DFT results

We ran r2SCAN meta-GGA on Mg4HfSiO8 (C2/m) (at 16 GPa) and found that its volume per atom is 9.8 Å^3/atom.
We ran DFT (PBE) on Mg7Mn (Fm-3m, no. 225) (remark: not the ground state) and found that its volume per atom is 21.4 Å^3/atom.
When RuRh (C2, no. 5) (under 12 GPa pressure) is calculated with PET-OMAD-S (machine-learned potential), the volume per atom is 12.9 Å^3/atom.
We ran PET-OMat-S+D3(BJ) (machine-learned potential) on SnSSe (Cm, no. 8) (+2% biaxial strain parallel to (001)) and found that its volume per atom is 24.8 Å^3/atom.
We ran PET-OMAD-S (machine-learned potential) on spinel ZnSc2O4 (-1% biaxial strain parallel to (001)) and found that its volume per atom is 11.6 Å^3/atom.
We ran GFN1-xTB (tight binding) on NbMoSe2S2 (P3m1, no. 156) (P3m1 ordering, 20% unlike pairs) and found that its volume per atom is 17.7 Å^3/atom.
We ran PET-MAD-S 1.6 (machine-learned potential) on CoNi2Si6 (P-3m1, no. 164) and found that its volume per atom is 12.7 Å^3/atom.
We ran r2SCAN meta-GGA on Na2Te (P63/mmc) and found that its volume per atom is 27.8 Å^3/atom. As measured, Na2Te (Fm-3m) has a volume of 32.60 Å³/atom (diffraction).
We ran DFT (PBE) on Cs3Sb2I9 (P-3m1, no. 164) (+2.4% biaxial strain parallel to (0001)) and found that its volume per atom is 50.9 Å^3/atom. Experiment gives unstrained Cs3Sb2I9 (P-3m1) a volume of 45.73 Å³/atom (diffraction).
When GaAl2Sb3 (Cm, no. 8) is calculated with PET-OMAD-S (machine-learned potential), the volume per atom is 28.9 Å^3/atom.
We ran MACE-MPA-0 (machine-learned potential) on La2YLuO6 (P3m1, no. 156) (-1.5% biaxial strain parallel to (0001)) and found that its volume per atom is 14.8 Å^3/atom.
We ran DFT (PBE) on Ta2NbCrN4 (P3m1, no. 156) (-0.75% biaxial strain parallel to (11-20)) and found that its volume per atom is 12.4 Å^3/atom.
When BaSnHf2O6 (Pmm2, no. 25) is calculated with r2SCAN meta-GGA, the volume per atom is 14.3 Å^3/atom.
When MnFePt2 (I-4m2) is calculated with DFT (PBEsol), the volume per atom is 13.6 Å^3/atom.
We ran DFT (PBEsol) on Au2BiScO4 (P-3m1, no. 164) (+0.75% biaxial strain parallel to (0001)) and found that its volume per atom is 15.7 Å^3/atom.
We ran MACE-MPA-0 (machine-learned potential) on L10 PtCo (P4/mmm) (remark: not the ground state) and found that its volume per atom is 13.5 Å^3/atom. Experimentally, PtCo (P4/mmm) has a volume of 13.34 Å³/atom (diffraction).